Calculated properties

Ti2TaNbCo4Al4 (Cm) | PET-OMat-S (machine-learned potential) | average volume per atom: 14.1 Å³/atom
C24H12B2N4S4 (P-1) | vdW-DF3-opt1 | average volume per atom: 11.7 Å³/atom [measured: volume 12.53 Å³/atom (173 K, diffraction)]
Zr2Se3 (R-3) | DFT-r2SCAN (remark: doubtful) | average volume per atom: 23.7 Å³/atom
Mg4Ni3In (P4/mmm) | DFT-PBEsol | average volume per atom: 15.5 Å³/atom
MgMnZn (P4/nmm) | r²SCAN+rVV10 | average volume per atom: 14.5 Å³/atom
C4H6O2S2 (P-1) | r²SCAN+rVV10 | average volume per atom: 10.3 Å³/atom [measured: volume 10.92 Å³/atom (153 K, diffraction)]
FeCo4Zn2Sn (P4/mmm) | DFT-r2SCAN (remark: doubtful) | average volume per atom: 12.4 Å³/atom
Cu2MnSiSe4 (I-42m) | DFT-r2SCAN | average volume per atom: 21.7 Å³/atom
LiTiZr2O6 (I4/m) | DFT-PBEsol | average volume per atom: 9.9 Å³/atom
Ge5Si7C4 (Pm), -1% axial strain in the [001] direction | MACE-MPA-0 (machine-learned potential) | average volume per atom: 15.6 Å³/atom
Y3Sc2SiTe5 (C2/m), +1.6% (010) biaxial strain | DFT-HSE06 | average volume per atom: 30.1 Å³/atom
IrNi4Ag (P3m1) | DFT-r2SCAN | average volume per atom: 12.6 Å³/atom
B11 TiAu (P4/nmm), +1% biaxial strain in the (001) plane | BEEF-vdW | average volume per atom: 17.5 Å³/atom [measured: unstrained TiAu (Pm-3m): volume 17.23 Å³/atom (diffraction)]
InGa3PSb3 (P3m1) | r²SCAN-L | average volume per atom: 28.3 Å³/atom
InGa2BP4 (Pm) | PET-OMAD-S (machine-learned potential) | average volume per atom: 18.9 Å³/atom
PtNiSi2 (Pm), -0.8% (001) biaxial strain | SevenNet-l3i5 (machine-learned potential) | average volume per atom: 13.6 Å³/atom